Formula & Symmetry & System & Method & Remark & Result & observed \\
\hline
Cd₃Cu₂P₁₀ & No. 160 & -0.5% [11̄00] uniaxial strain & DFT-PBE & - & strain energy per atom 0.183 meV atom⁻¹; uniaxial normal stress (compression negative) -0.591 GPa & - \\
Ga₄As₃Bi & No. 25 & under biaxial strain of -0.75% in the (001) plane & DFT-r2SCAN & - & volume per atom 24.6 Å³/atom & - \\
beta-WC & - & under biaxial strain of -0.5% in the (110) plane & DFT-PBEsol & - & volume per atom 10.2 Å³/atom & unstrained WC (P-6m2): volume = 10.38 Å³/atom (diffraction) \\
Co₄N & No. 221 & - & DFT-PBEsol & - & bulk modulus B 253 GPa & - \\
B20 NiSi & - & - & DFT-PBE & - & D_calc 6.250 g/cm3; mean nearest-neighbour (NN) spacing 2.365 Å; a 4.518 Å; average of the 13 shortest interatomic distances from the Ni site 2.588 Å & NiSi (B31 (MnP type), Pnma): density = 5.86 g/cm³ \\
InAl₃N₄ & No. 186 & under biaxial strain of +1% in the (0001) plane & HSE06@PBE & - & computed minimum direct band gap 3.827 eV & - \\
H₂CdO₂ & No. 164 & -0.5% [0001] uniaxial strain & PBE+D3(BJ) & - & ε_s 8.0 & - \\
TiSnS₄ & No. 156 & lattice fixed to that of SnGeS₄ & DFT-HSE06 & - & computed bandgap energy 1.22 eV & - \\
CoNi3Si8 & Cmmm & +1% biaxial strain in the (001) plane & MS2 & - & volume per atom 12.9 Å³/atom & - \\
Sc2In2SeS3Te2 & - & sheet & DFT-HSE06 & - & computed bandgap energy 0.87 eV & - \\
LuYSi₂O₇ & No. 5 & at 3 GPa & DFT-PBEsol & without LO-TO splitting & top zone-centre optical mode 1085 cm^-1 & - \\
24R-SiC & R3m & - & PBE+D3(BJ) & - & CBM effective mass 0.46 m_0 & SiC (phase not stated): electron mass = 0.6 m_e \\
ReMo₂TaS₈ & No. 156 & - & DFT (LDA) & - & computed bandgap energy 0.00 eV & - \\
ScB3N4 & P-6m2 & on the lattice of AlB3N4 & rVV10 & - & computed bandgap energy 0.00 eV & - \\
15R-ZnS & - & +1% [11̄00] uniaxial strain & Stillinger-Weber (force field) & - & strain energy per atom 0.360 meV atom⁻¹; uniaxial normal stress (compression negative) 0.593 GPa & - \\
ZnCd₂SeTe₂ & No. 156 & under biaxial strain of +1.5% in the (0001) plane, other dimensions fixed & DFT-PBE & - & CBM effective mass 0.05 m_0 & - \\
NiPdGeSi & No. 99 & under biaxial strain of -1.6% in the (100) plane & RPBE & - & electronic density of states near the Fermi level (within about 0.2 eV) 0.287 states/eV per atom & - \\
TaNbC2 & P-6m2 & - & SevenNet-0 (machine-learned potential) & - & polycrystalline shear modulus in the Voigt-Reuss-Hill approximation 50.40 GPa; Hill-averaged Young's modulus 141.2 GPa & - \\
HfSi₂O₆ & No. 21 & - & DFT (LDA) & - & volume per atom 16.7 Å³/atom & - \\
ZrI₄ & No. 13 & - & PBE+D3(BJ) & - & volume per atom 39.8 Å³/atom & - \\
Ga7AlP3As5 & Cm & -1.5% uniaxial strain along [001] & PET-OMAD-S (machine-learned potential) & - & strain energy per atom 1.583 meV atom⁻¹; uniaxial normal stress (compression negative) -1.562 GPa & - \\
Nb₂MgSr₃O₉ & No. 164 & - & DFT (LDA) & - & computed minimum direct band gap 2.849 eV & - \\
Ba2SrTi3O9 & P-3m1 & - & DFT-r2SCAN & - & CBM effective mass 0.63 m_0 & - \\
NiTmLi₂O₄ & No. 152 & - & PBE+U & - & volume per atom 11.6 Å³/atom & - \\
CuSeO4 & Cmcm & - & DFT-PBE & - & highest spin magnetic moment among all atomic sites 0.637 Bohr magnetons & CuSeO4 (Pnma): ordered moment = 0.9 μB (for Cu, 7.2 K) \\
GeSb₂Se₂Te₂ & No. 119 & - & PET-MAD-S 1.6 (machine-learned potential) & - & volume per atom 28.6 Å³/atom & - \\
AlInSb₂ & No. 115 & - & r²SCAN+D3(BJ) & - & lowest zone-center optical phonon frequency (negative if imaginary) 51.15 cm^-1 & - \\
FeCoLa₂O₆ & No. 123 & - & LDA+U & - & computed bandgap energy 0.00 eV & - \\
In2O3 & Pbcn & +1.5% biaxial strain in the (001) plane & PBE0@PBE & - & computed minimum direct band gap 3.025 eV & unstrained In2O3 (Ia-3): band gap = 2.6 eV \\
Zr2AgC & P63/mmc & -1% biaxial strain in the (0001) plane & DFT-PBEsol & - & electronic density of states near the Fermi level (within about 0.2 eV) 0.763 states/eV per atom; strain energy per atom 2.796 meV atom⁻¹; mean in-plane normal stress in the tension-positive convention -2.747 GPa & - \\
α-AlPO₄ & - & under biaxial strain of +1.6% in the (0001) plane & CHGNet 0.3.0+D3(BJ) (machine-learned potential) & - & volume per atom 13.2 Å³/atom & unstrained AlPO4 (P3121): volume = 12.86 Å³/atom (diffraction) \\
β-HgAg₂I₄ & - & under biaxial strain of -1.2% in the (001) plane & DFT-PBE & - & strain energy per atom 0.537 meV atom⁻¹; mean in-plane normal stress in the tension-positive convention -0.190 GPa & - \\